Calculated properties

compound, space group, case, method, result, lab value
IrO2 (iridium(IV) oxide), "P-3m1, trigonal", -, r2SCAN meta-GGA, mass density 10.25 g/cc; E_hull (compound itself excluded from the hull) 304 meV per atom; cohesive energy Ec 4.91 eV/atom; density of states at the Fermi level 0.74 per eV per atom, "IrO2 (tetragonal, P42/mnm): density = 11.66 g/cm³, cohesive energy = 4.6736 eV per atom (0 K)"
TiTa3Si2, "Cmmm, orthorhombic", -, GGA-PBEsol, average energy of a set of vacancies 2.83 eV, -
Cs8Fe8SnGe15O48, P1, -, r²SCAN+U, average volume per atom 18.0 A^3/atom, -
MnTa2O6 (manganese(II) tantalate), "P42/mnm, tetragonal", -, r²SCANh, average volume per atom 11.7 A^3/atom, MnTa2O6 (Pbcn): volume = 11.71 Å³/atom (diffraction)
Zr2TiNi2, "Pnnm, orthorhombic", "(010) facet, nonmagnetic calculation", r2SCAN meta-GGA, electron work function 3.04 eV, -
LiScNiGe, "F-43m, cubic", -, r²SCAN+rVV10, average volume per atom 13.5 A^3/atom, -
NiCr2O7 (nickel(II) dichromate), "Pa-3, cubic", -, r²SCAN+U, mass density 2.96 g/cc; E_hull (compound itself excluded from the hull) 31 meV per atom, -
CuBe2AlTe4, "I-4, tetragonal", -, r²SCAN+rVV10, heat of formation -0.42 eV/atom, -
ZnHf4N3, P63/mmc, -, r2SCAN meta-GGA, lowest energy change on exchanging the positions of two dissimilar atoms 2.54 eV, -
PdHf8Ti15O48, Cm, -, r2SCAN meta-GGA, heat of formation -3.34 eV/atom, -
HfTi2O6, P321, -, HSE06 hybrid DFT, calculated direct gap Eg^dir 4.48 eV, -
SrCa3O4, Cmmm, -, HSE06 hybrid DFT, calculated band gap Eg 5.06 eV, -